{"compound": "YSc2InN4", "space_group": "#119", "method": "GGA-PBE", "bulk modulus [GPa]": 173}
{"compound": "NiMn", "space_group": "R-3m", "method": "GGA-PBEsol", "density of states within about 0.2 eV of the Fermi level [states/eV per atom]": 1.565, "mean Fermi velocity [10⁵ m/s]": 2.918}
{"compound": "Zr2Co2BiSb", "space_group": "#160", "method": "GGA-PBEsol", "energy of formation [eV/atom]": -0.68}
{"compound": "BaSrNb2O6", "space_group": "Fm-3m", "system": "+1% biaxial strain in the (001) plane", "method": "DFT-LDA", "calculated band gap [eV]": 0.00}
{"compound": "VNbTi2Si4", "space_group": "Pmmm", "system": "at 2.5 GPa", "method": "GGA-PBEsol", "density of states within about 0.2 eV of the Fermi level [states/eV per atom]": 0.606}
{"compound": "Ti2W2CN", "space_group": "I-4m2", "method": "PET-OMat-S (machine-learned potential)", "bulk modulus [GPa]": 203}
{"compound": "Ga2AlP3", "space_group": "Cm", "system": "Cm order with 44% unlike pairs", "method": "DFT-LDA", "calculated band gap [eV]": 1.41}
{"compound": "2H-AlN", "system": "-0.8% (10-10) biaxial strain", "method": "r2SCAN+D3(BJ)", "volume [Å³/atom]": 10.2, "observed": "unstrained AlN (P63mc): volume = 10.43 Å³/atom (diffraction)"}
{"compound": "CsNaPb2F6", "space_group": "R3", "method": "HSE06@PBE", "calculated smallest direct gap [eV]": 5.108}
{"compound": "YTaBr7F", "space_group": "P1", "method": "optB88-vdW", "remark": "doubtful", "hole mass (harmonic mean over directions) [m_e]": 2.784}
{"compound": "ordered In0.5Ga0.5S", "system": "2D sheet, with the lattice vectors of InGaSe2", "method": "GGA-PBEsol", "remark": "doubtful", "ionization energy [eV]": 6.20}
{"compound": "KAlZr2O6", "space_group": "#38", "method": "r2SCAN meta-GGA", "remark": "doubtful", "hole mass (harmonic mean over directions) [m_e]": 2.510}
{"compound": "thiogallate-type CdAl2S4", "method": "revPBE", "calculated band gap [eV]": 2.67, "observed": "optical gap = 3.94 eV (assuming a direct transition, at 85 K, from optical transmittance and reflectance, on a single crystal)"}
{"compound": "TiIrO4", "space_group": "#65", "system": "+1.8% [010]/[100] shear strain", "method": "RPBE", "density of states within about 0.2 eV of the Fermi level [states/eV per atom]": 0.395}
{"compound": "HfCoCuAl", "space_group": "#25", "method": "r2SCAN meta-GGA", "density [g/cm³]": 9.532, "mean distance to the nearest neighbour [Å]": 2.463, "lattice constant a [Å]": 2.825, "lattice constant b [Å]": 3.746, "lattice constant c [Å]": 5.399, "mean distance from the Hf site to its 12 nearest neighbours [Å]": 2.790}
{"compound": "Ta3VO10", "space_group": "#38", "method": "GGA-PBEsol", "remark": "doubtful: the cell's symmetry or starting geometry may have kept it from a lower structure", "lowest optical phonon at the zone centre (negative if imaginary) [cm⁻¹]": -107.5, "mean electronic relative permittivity": 4.730, "long-wavelength refractive index (mean over directions)": 2.175}